First-principles data

Compound	Space group	System	experiment	Functional	Remark	Result
Cd2Hg2SeS2Te	Pm, #6	uniaxial strain ∥ [010]: +1%	-	HSE06 hybrid DFT	-	computed direct band gap 0.362 eV
InScO3	Imma, #74	-	-	HSE06 hybrid DFT	-	computed direct band gap 2.990 eV
BaSrScNbO6	Cm, #8	(001) plane strained biaxially by -0.5%	-	evGW@r²SCAN	-	computed direct band gap 5.332 eV
Li2CdGeBr6	R3, #146	with the lattice vectors of Li2CdSnBr6	-	DFT-LDA	-	computed direct band gap 2.498 eV
aluminum orthoniobate (AlNbO4)	Cmmm, #65	-	-	HSE06 hybrid DFT	-	computed direct band gap 3.054 eV
CuBS2	I-42d, #122	-	band gap 3.61 eV (powder, UV-Vis diffuse reflectance)	evGW0@r²SCAN	-	computed direct band gap 2.503 eV
strontium acetylide-II	-	-	-	vdW-DF3-opt1	-	computed direct band gap 2.422 eV
Ba2AsI	R3m, #160	-	-	r²SCAN0	-	computed direct band gap 2.868 eV
NbCoSi	F-43m	+1.5% uniaxial strain along [111]	-	DFT-LDA	-	computed direct band gap 1.041 eV
Sc2AlN3	I4/mmm, #139	(001) plane strained biaxially by +1%	-	HSE06 hybrid DFT	-	computed direct band gap 1.481 eV; strain energy per atom 2.546 meV/atom; average in-plane normal stress (+ tensile, − compressive) 3.985 GPa
TiOs2Ge	Fm-3m, #225	-	-	HSE06 hybrid DFT	doubtful	computed direct band gap 0.744 eV
orthorhombic bismuth metasilicate	Cmc21, #36	(100) plane strained biaxially by -0.5%	-	HSE06 hybrid DFT	-	computed direct band gap 4.087 eV
AgHg2InSe4	I-42m	-	-	HISS	-	computed direct band gap 0.768 eV; m_h* (harmonic average over directions) 0.180 m_0
6H-ZnS	P63mc	at 4.5 GPa	ZnS (6H, P63mc) at ambient pressure: band gap 3.84 eV	SCAN+rVV10	doubtful: the cell isn't fully relaxed	computed direct band gap 2.958 eV
KSr2SbO	P4/mmm, #123	-	-	AM05	-	computed direct band gap 0.453 eV
InGa2P3	Cmc21, #36	(100) plane strained biaxially by -1.2%	-	DSH	-	computed direct band gap 2.175 eV